First-principles data

* rutile manganese(II) fluoride (#136), on the lattice of FeF2: PBEsol maximum local spin moment 4.851 μB [measured: unstrained MnF2 (rutile, P42/mnm): ordered moment 5 μB (for Mn)]
* ScInGa2O6 (R3), +1.5% biaxial strain in the (0001) plane, other dimensions held: PBEsol nearest-neighbor distance averaged over all atoms 1.999 Å, minimum first-shell distance around Sc 2.066 Å, distance from Sc to its farthest first-shell neighbor 2.207 Å
* monoclinic Ni₄B₃, -1% biaxial strain in the (001) plane: PBE DOS near EF (about ±0.4 eV) 0.401 states/eV per atom, E(ε) − E(0) 2.170 meV/atom, average of the two in-plane principal stresses (tension taken as positive) -4.426 GPa
* Mg3ZnO4 (R-3m): HSE06+D3(BJ) calculated energy gap 5.1 eV
* H2Mg2SiO5 (Imm2): r2SCAN calculated energy gap 5.1 eV
* MgAuN (#216): PET-OMat-S (machine-learned potential) average volume per atom 14 Å3/atom
* WRu₂N₃ (#187): rSCAN DOS near EF (about ±0.2 eV) 0.686 states/eV per atom
* Mo₂Ru₂CAs₃ (#156): r2SCAN DOS near EF (about ±0.2 eV) 0.896 states/eV per atom
* BaCaHf₂O₆ (#225), on the lattice of BaCaTi2O6: HSE03 calculated energy gap 5.2 eV
* Nb2Re2Se7Te (Pm): r2SCAN+rVV10 (remark: doubtful: it includes the strain energy of another functional's geometry) E_f -0.6 eV atom⁻¹
* IrCu (P-6m2): PET-OMat-S (machine-learned potential) lowest optical phonon frequency at Γ (imaginary shown as negative) 95.05 cm^-1
* RuGe (P63/mmc), started as wurtzite: PBE calculated density 7.654 g/cm³, nearest-neighbor distance averaged over all atoms 2.431 Å, lattice parameter along the a axis 4.210 Å, c-axis lattice parameter 4.910 Å, closest interatomic contact involving ruthenium 2.431 Å
* AgSbNCl (#160): PBE (remark: doubtful: it includes the strain energy of another functional's geometry) E_f 0.2 eV atom⁻¹
* ordered Pd₂Ge₀.₅Si₀.₅ (#187), at 4.5 GPa: SCAN DOS near EF (about ±0.2 eV) 0.451 states/eV per atom
* SrCaW₂O₈ (#82), at 15 GPa: PBE calculated Eg (direct) 4.213 eV
* Ca₃PSb (#25), -2.25% biaxial strain in the (010) plane: r2SCAN+D3(BJ) E(ε) − E(0) 6.506 meV/atom, average of the two in-plane principal stresses (tension taken as positive) -1.279 GPa
* NbNiAl₂ (#119), +2% uniaxial strain along [100], other dimensions held: MACE-MPA-0 (machine-learned potential) E(ε) − E(0) 3.324 meV/atom, applied uniaxial stress (σ > 0 for tension) 3.522 GPa
* TiVCrN₃ (#156): SevenNet-0 (machine-learned potential) (remark: doubtful: it relaxed to a cell whose proportions differ from the given one's by over 8%; without LO-TO splitting) highest optical phonon frequency at Γ 659 cm^-1
* CuGeSeTe (#123): PBEsol DOS near EF (about ±0.2 eV) 0.448 states/eV per atom, Fermi-surface average of vF 6.373 10⁵ m/s, modulus of rigidity (Hill average) 35.40 GPa, Hill Young's modulus EH 91.13 GPa, C11 123.5 GPa, C12 73.76 GPa
* Al₄O₅ (#63), at 5 GPa: HSE06@PBE calculated energy gap 1.7 eV
* indium oxide (In₂O₃) (#12): r2SCAN closest interatomic contact involving indium 2.083 Å
* TiClF (P63/mmc): LDA magnetic moment per atom 0.2 Bohr magnetons per atom
* fluorite-type nickel disilicide, -2% uniaxial strain along [001]: revPBE lowest optical phonon frequency at Γ (imaginary shown as negative) 300.0 cm^-1
* Fe₃Mn₆GeSi₂ (#164), -2.25% biaxial strain in the (0001) plane: PBEsol magnetic moment per atom 0.5 Bohr magnetons per atom
* MnCoPt3Ni3 (P-4m2): PET-OMat-S (machine-learned potential) bulk elastic modulus 179 GPa
* RuCo2Ni2Si10 (I4mm): PBEsol DOS near EF (about ±0.4 eV) 0.290 states/eV per atom
* MoReS₂Se₂ (#187): PBE+D3(BJ) (remark: without LO-TO splitting) highest optical phonon frequency at Γ 448 cm^-1
* BiAlO₃ (#8): PBE calculated Eg (direct) 1.886 eV
* La₃YAl₄O₁₂ (#229), at 3 GPa: PBEsol lattice parameter along the a axis 7.461 Å, calculated density 6.440 g/cm³, nearest-neighbor distance averaged over all atoms 2.019 Å, minimum first-shell distance around O 1.866 Å, distance from O to its farthest first-shell neighbor 1.866 Å, relative volume change -1.376 %
* rock-salt vanadium carbide (#225): SCAN average volume per atom 9 Å3/atom [measured: volume 9.14 Å³/atom (diffraction)]
* PbRe₂O₆ (#166), +1.2% uniaxial strain along [0001]: r2SCAN calculated energy gap 0.0 eV
* InLi₃S₂ (#67): revPBE+D3(BJ) (remark: without LO-TO splitting) highest optical phonon frequency at Γ 589 cm^-1